Computed values

Within GGA-PBEsol, Nb2Mo3 (100) in C2/m, #12 (13.0 Å film) is found to have a work function of 4.10 eV.
L12 TiPt3 (111) in Pm-3m, #221 (13.5 Å film) was studied in GGA-PBEsol, where its work function equals 5.31 eV. When the (111) surface of TiPt3 (Pm-3m) is measured, the work function is 5.02 eV (single crystal, (111) face, ultraviolet photoelectron spectroscopy).
Within LDA, a two-dimensional (2D) nanosheet of CoSe in P4/nmm, #129 (2 layers) is found to have a work function of 4.04 eV.
PbGe2C (11-20) in P-6m2, #187 (9.8 Å film) was studied in LDA, where its work function equals 4.18 eV.
Within GGA-PBEsol, CaBi2 (001) in Cmcm, #63 (6.8 Å film) is found to have a work function of 3.95 eV.
Within GGA-PBEsol, Mn3Ge (111) in Pm-3m, #221 (8.3 Å film) is found to have a work function of 4.68 eV.
rock salt NbC (110) (6.3 Å film) was studied in GGA-PBEsol, where its work function equals 4.05 eV. In experiments on NbC (Fm-3m), the work function is 4.02 eV (298 K).
L12 Pt3Zn (111) in Pm-3m, #221 (4.5 Å film) was studied in PW91, where its work function equals 5.32 eV.
LuOs2Si2 (100) in I4/mmm, #139 (8.2 Å film) was studied in GGA-PBEsol, where its work function equals 4.68 eV.
Cl substituting for S (next to 1 Nb, 1 Ta and 1 W) in a sheet of TaNbW2S8 (1 in 24) was studied in r2SCAN+SOC (remark: doubtful), where its work function equals 5.84 eV.
Within r²SCAN, NiSi2 (110) in Fm-3m, #225 (3.8 Å film) is found to have a work function of 4.50 eV. As measured, NiSi2 (Fm-3m) has a work function of 5.03 eV.
WMoN2 (100) in Pnnm, #58 (7.3 Å film) was studied in PBE+rVV10L, where its work function equals 4.63 eV.
Within WC, Ti3N2 (0001) in R-3c, #167 (4.8 Å film) is found to have a work function of 4.39 eV.
E-phase TiNiSi (100) (9.2 Å film) was studied in GGA-PBE, where its work function equals 4.70 eV.
The (110) surface of VCoSi in F-43m (5.7 Å film) was studied in GGA-PBEsol, where its work function equals 4.52 eV.
The (110) surface of MgCuSn in F-43m (4.4 Å film) was studied in LDA, where its work function equals 4.37 eV.
Within GGA-PBE, LaAgAl3 (100) in I4mm, #107 (10.9 Å film) is found to have a work function of 3.91 eV.
α-SrSi2 (001) (9.7 Å film) was studied in WC, where its work function equals 3.55 eV.
A two-dimensional (2D) nanosheet of HfTiSe2Te2 in Pm, #6 (2 layers) was studied in r2SCAN+rVV10 (remark: doubtful), where its work function equals 5.06 eV.
Phosphorus substituting for selenium (next to 2 Mo and 1 W) in a sheet of W2MoS4Se2 (1 in 6) was studied in HSE (remark: doubtful: the k-mesh, or the interpolation on it, may be too coarse), where its work function equals 6.14 eV.
C54 TiSi2 (001) (4.3 Å film) was studied in GGA-PBE, where its work function equals 3.97 eV. In the lab, TiSi2 (Fddd) shows a work function of 3.95 eV.
Within GGA-PBEsol, NbSiC2 (10-10) in P63mc, #186 (8.2 Å film) is found to have a work function of 3.61 eV.
Within LDA, a two-dimensional (2D) nanosheet of ZrTiSe3Te in Pm, #6 (5 layers) (remark: doubtful) is found to have a work function of 5.31 eV.
Within GGA-PBEsol, gamma-Nb4N3 (100) (6.5 Å film) is found to have a work function of 3.41 eV.
MgLaHg2 (110) in Fm-3m, #225 (7.9 Å film) was studied in GGA-PBE, where its work function equals 3.47 eV.
The (010) surface of HfTiN in Cmmm (11.2 Å film) was studied in rev-vdW-DF2, where its work function equals 3.67 eV.
Within GGA-PBE, Ta2NbCo9 (0001) in P-3m1, #164 (12.6 Å film) is found to have a work function of 4.90 eV.
FeAs4 (001) in C2/c, #15 (20.7 Å film) was studied in GGA-PBEsol (remark: doubtful), where its work function equals 4.90 eV.
Within rev-vdW-DF2, MgAg2Al (110) in Fm-3m, #225 (4.6 Å film) is found to have a work function of 4.29 eV.
Within r²SCAN, a (11-20) thin film of Bi (about 14 Å thick, with As for the outermost Bi) is found to have a work function of 4.63 eV.
Within PBE+D3(BJ), a two-dimensional (2D) nanosheet of HfZrSe2Te2 in P2/m, #10 (2 layers) is found to have a work function of 4.91 eV.
Within GGA-PBEsol, a (110) thin film of NiAl (about 8 Å thick, with Ge for the outermost Al) is found to have a work function of 4.84 eV.